Simulation summary

[rVV10] GeSbS3 (space group No. 148): volume = 24.5 Å^3/atom
[PBEsol] CoNi3Cu2Sn2 (space group No. 69), at 3 GPa: volume = 12.5 Å^3/atom
[r2SCAN] HfTa2N (space group No. 129), at 4 GPa: volume = 14.8 Å^3/atom
[HSE06] rock-salt HfC (space group Fm-3m), +1% biaxial strain in the (111) plane: volume = 12.7 Å^3/atom
[r2SCAN+SOC] CsK2Au3Bi2 (space group R-3m): volume = 32.8 Å^3/atom
[PBEsol] BeZnSeTe (space group No. 25), +1% uniaxial strain along [001]: volume = 22.2 Å^3/atom
[r2SCAN] Ta2Ti2CN3 (space group Pm): volume = 10.5 Å^3/atom
[PBEsol] Al5PAs2Sb2 (space group Imm2): volume = 24.6 Å^3/atom
[r2SCAN+rVV10+SOC] HfTiTa4 (space group F-43m): volume = 19.1 Å^3/atom
[r2SCAN+D3(BJ)] AlGa2P3Ge3S3 (space group No. 157): volume = 21.9 Å^3/atom
[HISS] Sr6Cu2AuBi3 (space group No. 71): volume = 31.8 Å^3/atom
[PBEsol] Z phase (NbCrN): volume = 10.9 Å^3/atom; vs expt.: volume 11.36 Å³/atom (diffraction)
[PBEsol] YNi4Sn (space group No. 65): volume = 14.8 Å^3/atom
[PET-OMat-S (machine-learned potential)] Fe5Sn (space group No. 65): volume = 13.2 Å^3/atom
[Tersoff (force field)] germanium (space group No. 63): volume = 25.0 Å^3/atom; vs expt.: Ge (Fd-3m): volume 22.63 Å³/atom (298 K, diffraction)
[optB88-vdW] Au2InGaSe4 (space group No. 121): volume = 27.3 Å^3/atom
[PET-MAD-S 1.6 (machine-learned potential)] bridgmanite (magnesium metasilicate) (space group No. 62): volume = 8.1 Å^3/atom; vs expt.: volume 8.12 Å³/atom (diffraction)
[r2SCAN] CrB-type VB (space group Cmcm), -1.6% uniaxial strain along [010]: volume = 8.9 Å^3/atom; vs expt.: unstrained VB (Cmcm): volume 9.16 Å³/atom (295 K, diffraction)
[optPBE-vdW] In4AlPAs4 (space group No. 44): volume = 28.0 Å^3/atom
[SCAN+rVV10] BaMg4Sn2Si (space group No. 123): volume = 25.8 Å^3/atom
[HSE06] HfRu2P2 (space group I4/mmm): volume = 14.3 Å^3/atom
[PET-MAD-S 1.6 (machine-learned potential)] NH4At (space group No. 44), -1% biaxial strain in the (001) plane: volume = 17.7 Å^3/atom
[PBEsol] InGa4N2As3 (space group No. 160), at 3 GPa: volume = 18.2 Å^3/atom
[PBEsol] VSe (space group P63/mmc), -0.8% biaxial strain in the (0001) plane (remark: not the ground state): volume = 16.5 Å^3/atom; vs expt.: unstrained VSe (P63/mmc): volume 16.59 Å³/atom (diffraction)
[PBEsol] Al5Y (space group No. 123): volume = 18.8 Å^3/atom
[HISS] Ga5N3P2 (space group No. 160): volume = 14.3 Å^3/atom
[r2SCAN] Li2PbSe2 (space group P-3m1): volume = 22.9 Å^3/atom
[PBEsol] Rb2Cs2Zn4AsP3 (space group No. 8): volume = 27.0 Å^3/atom
[rev-vdW-DF2] TlTeS (space group No. 1): volume = 30.6 Å^3/atom
[HSE06] Y2AlInO6 (space group No. 8), -1% biaxial strain in the (100) plane: volume = 12.6 Å^3/atom
[r2SCAN] WMoSi2 (space group Imm2): volume = 14.8 Å^3/atom
[r2SCAN] Fe5Ni (space group P4/mmm), -3% uniaxial strain along [001] (remark: not the ground state): volume = 11.7 Å^3/atom